Formula & Symmetry & Case & Method & Remark & Result & experimental value \\
\hline
ordered Cd$_{0.8}$Zn$_{0.2}$Te & Imm2, #44 & - & r2SCAN meta-GGA & - & hole effective mass m$_{h}$* harmonically averaged over directions 0.214 mₑ & - \\
BiSbSe$_{2}$Te & R3m, #160 & (0001)-plane biaxial strain: +2.4% & PBE+D3(BJ) & - & wavenumber of the lowest-lying optical phonon at the Brillouin zone centre (negative if imaginary) 48.69 cm-1 & - \\
fluorite-type CoSi2 & Fm-3m & at 6 GPa & DFT-LDA & - & atomic volume 12.0 Å3/atom & CoSi2 (Fm-3m) at ambient pressure: volume = 12.87 Å³/atom (diffraction) \\
ordered Mg$_{0.2}$Zn$_{0.8}$Se & R3m, #160 & - & PET-OMat-S (machine-learned potential) & - & Voigt–Reuss–Hill shear modulus 24.28 GPa; VRH-averaged elastic modulus E 63.19 GPa; elastic stiffness coefficient c$_{11}$ 91.76 GPa; elastic stiffness coefficient c$_{12}$ 36.31 GPa; elastic stiffness coefficient c$_{13}$ 30.44 GPa; elastic stiffness coefficient c$_{33}$ 99.33 GPa & - \\
Sn2HfRuO6 & P4/mmm & - & DFT (PBEsol) & - & atomic volume 12.8 Å3/atom & - \\
NiAs-type TiSe & - & - & DFT (PBE) & - & cell parameter a 3.418 Å; unit-cell parameter c 6.820 Å; crystallographic density D$_{x}$ 6.104 g/cc; mean nearest-neighbour distance 2.608 Å & a = 3.566, c = 6.232 Å (NiAs type) \\
ordered Ga$_{0.2}$Al$_{0.8}$P & Imm2, #44 & - & PBE+D2 & doubtful & effective mass of electrons 0.34 mₑ & - \\
HfTa$_{2}$C$_{3}$ & Cmcm, #63 & - & DFT (PBEsol) & - & density of states within about 0.4 eV of the Fermi energy 0.281 states/eV per atom; energy relative to the ordered I4/mmm structure -7.733 meV/atom & - \\